Simulation summary

LDA predicts that HfTaMo4 in Cmmm (remark: doubtful: it includes the strain energy of another functional's geometry) has an E_form of -0.1 eV per atom. HISS predicts that TaV3Mo4 in Pmmm has a theoretical E_gap of 0.0 eV. PET-OMAD-S (machine-learned potential) predicts that B11 CuTi (+4.5% shear strain between [100] and [001]) has an E_strain of 8.273 meV per atom and a shear stress τ of 4.279 GPa. SG4 gives K3H2F in Immm an electron band mass of 0.68 m₀. HSE06 gives orthorhombic CaCuLaRu in Amm2, orthorhombic a volume per atom of 23 Å^3/atom. PBEsol gives wurtzite boron phosphide in P6₃mc, hexagonal (+2.25% biaxial strain in the (11-20) plane) an E_strain of 14.97 meV per atom and a mean in-plane stress σ_∥ (positive = tensile) of 9.482 GPa. PBEsol gives cubic FeHfInIr in F4̄3m, cubic (+2.4% biaxial strain in the (110) plane) a DOS near E_F (about ±0.2 eV) of 0.298 states/eV per atom, a mean Fermi velocity ⟨v_F⟩ of 2.357 10⁵ m/s, an E_strain of 19.40 meV per atom and a mean in-plane stress σ_∥ (positive = tensile) of 7.780 GPa. PET-OMat-S (machine-learned potential) gives cubic PtRuScZr in F4̄3m, cubic (+2% biaxial strain in the (001) plane, other dimensions held) a frequency of the lowest Γ-point optical mode (negative values denote imaginary frequencies) of 87.66 cm⁻¹. HSE06 gives cubic CaCr₄MnSe₈ in F4̄3m, cubic an electron band mass of 0.37 m₀. rVV10 gives monoclinic silicon arsenide (at 3 GPa) a theoretical minimum direct energy gap of 0.628 eV. Experimentally, SiAs (C2/m) at ambient pressure has a band gap of 1.45 eV (powder, diffuse reflectance). DD-RSH-CAM gives rhombohedral AlInO₃ in R3̄, rhombohedral a theoretical minimum direct energy gap of 6.024 eV. rev-vdW-DF2 gives SnTiSe2Te2 in P3m1 a frequency of the lowest Γ-point optical mode (negative values denote imaginary frequencies) of 20.32 cm⁻¹. HSE12 predicts that monoclinic PbSeSnTe in P2/m, monoclinic has a theoretical E_gap of 0.2 eV. TASK gives orthorhombic CaI₃In in Cmcm, orthorhombic a theoretical minimum direct energy gap of 4.652 eV. HSE06 gives tetragonal Co₃Ga₄V in P4/mmm, tetragonal a theoretical E_gap of 0.0 eV. r2SCAN gives hexagonal yttrium oxide in P3̄m1, trigonal (+1.6% biaxial strain in the (0001) plane) (remark: without LO-TO splitting) an ω_max(Γ) of 482 cm⁻¹. Experimentally, unstrained Y2O3 (Ia-3) has a highest zone-centre phonon of 592 cm⁻¹ (powder, Raman). r2SCAN gives rhombohedral Cl₂K₅N in R3̄m, rhombohedral a volume per atom of 30 Å^3/atom. PBEsol predicts that rhombohedral BiHf₂NaO₆ in R3, rhombohedral (+3% uniaxial strain along [11-20]) has an E_strain of 6.903 meV per atom and an applied uniaxial stress (σ > 0 for tension) of 5.611 GPa. HSE06 gives Y3ScAu4 in P4/mmm an E_form of -0.9 eV per atom. GW (G₀W₀@r2SCAN) gives rhombohedral S₆Se₂Sn₃Zr in R3̄m, rhombohedral (on the lattice of TiSn3S6Se2) a theoretical E_gap of 1.3 eV. HSE06 gives Ba2LiAuO4 in P4/mmm a frequency of the lowest Γ-point optical mode (negative values denote imaginary frequencies) of 32.89 cm⁻¹. GAM gives gallium nitride (+3% biaxial strain in the (10-10) plane) a frequency of the lowest Γ-point optical mode (negative values denote imaginary frequencies) of 134.6 cm⁻¹. GW (G₀W₀@r2SCAN) predicts that monoclinic Ag₂Ga₂SSeTe₂ in C2, monoclinic (+0.5% biaxial strain in the (001) plane) has a theoretical minimum direct energy gap of 1.439 eV. PBEsol predicts that CuLu3Sb2Te2 in P-4m2 has a hole effective mass (harmonic mean over directions) of 0.737 m₀. r2SCAN+rVV10 gives trigonal Bi₂Ge₂S₅ in P3̄m1, trigonal a frequency of the lowest Γ-point optical mode (negative values denote imaginary frequencies) of -95.54 cm⁻¹. r2SCAN predicts that CsBrF2 in Pnnm (+1.5% biaxial strain in the (010) plane) has a volume per atom of 28 Å^3/atom. optB88-vdW gives orthorhombic Al₄AsP₂Sb in Pmm2, orthorhombic (at 1 GPa) a theoretical minimum direct energy gap of 0.804 eV. LDA (VWN) gives tetragonal Ag₂BaSi₂ in I4/mmm, tetragonal (+1% biaxial strain in the (110) plane) a DOS near E_F (about ±0.2 eV) of 0.368 states/eV per atom. PET-OMAD-S (machine-learned potential) predicts that Li2MgSnSe4 in I-4 has an incompressibility of 31 GPa. PBEsol gives cubic As₄Sn₃Y in Pm3̄m, cubic an E_form of -0.4 eV per atom. LDA predicts that monoclinic C₃SSe₂Y₆ in C2/m, monoclinic (+0.5% biaxial strain in the (001) plane) has a DOS near E_F (about ±0.4 eV) of 0.144 states/eV per atom. r2SCAN+D3(BJ) gives trigonal Al₂Mg₂S₂Se₃ in P3̄m1, trigonal a volume per atom of 22 Å^3/atom.